Computed values

Q: What does DFT (PBEsol) give for HgK4P2 (R-3m, No. 166) (biaxial ε∥ = +1%, (11-20) plane)?
A: The calculated smallest direct gap is 1.002 eV.

Q: What does DFT (LDA) give for AgPt6Sc (P4/mmm, No. 123) ((001)-plane biaxial strain: +1.6%, cell clamped out of plane)?
A: The calculated band gap is 0.0 eV.

Q: What does LAK give for Al5Co4Ru (Cmmm, No. 65)?
A: The density of states within about 0.2 eV of the Fermi level is 0.199 states/eV per atom.

Q: What does DFT (LDA) give for RbKCu2C4 (P-4m2)?
A: The calculated band gap is 1.9 eV.

Task: estimate the WC result for Cu2Ag2O3 (I41/amd, No. 141) (remark: doubtful).
Answer: density of states within about 0.4 eV of the Fermi level 0.450 states/eV per atom and largest spin moment on one atom 0.000 μB

Q: What does HSE06+D3 give for C10H8N2 (P21/c, No. 14) (under uniaxial strain of +3% in the [001] direction)?
A: The lattice constant a is 3.910 Å, the lattice constant b is 9.142 Å, the lattice constant c is 11.85 Å, the density is 1.225 g/cm³, the mean distance to the nearest neighbour is 1.163 Å and the shortest distance from N to its first shell of neighbours is 1.169 Å.
Experimentally, C10H8N2 (P21/c) has a = 3.975, b = 9.263, c = 11.591 Å (100 K, diffraction, on the paper's own axes).

Q: What does GLLB-SC give for Al3Ga5Te3Se5 (P3m1, No. 156) (under 0.5 GPa pressure)?
A: The calculated band gap is 1.1 eV.

Q: What does DFT (r2SCAN) give for Bi6Se5 (C2/m)?
A: The density of states within about 0.4 eV of the Fermi level is 0.418 states/eV per atom.

Task: estimate the OFR2 result for Au5CrAs (P4/mmm, No. 123) (remark: not the ground state).
Answer: density of states within about 0.2 eV of the Fermi level 0.488 states/eV per atom, spin polarisation near the Fermi level 16.79 % and largest spin moment on one atom 3.810 μB

Task: estimate the DFT (r2SCAN) result for CuNb2Hf (P4/mmm, No. 123).
Answer: lowest optical phonon at the zone centre (negative if imaginary) 82.81 cm⁻¹

Task: estimate the PET-OMat-S (machine-learned potential) result for ZnNi3La2Sb4 (P-4m2, No. 115) (under uniaxial strain of -1% in the [110] direction).
Answer: energy relative to the unstrained cell 0.496 meV/atom and uniaxial stress, positive in tension -0.757 GPa

Task: estimate the PBEsol+D3(BJ) result for tin monophosphide (P-3m1, No. 164).
Answer: volume 23 Å³/atom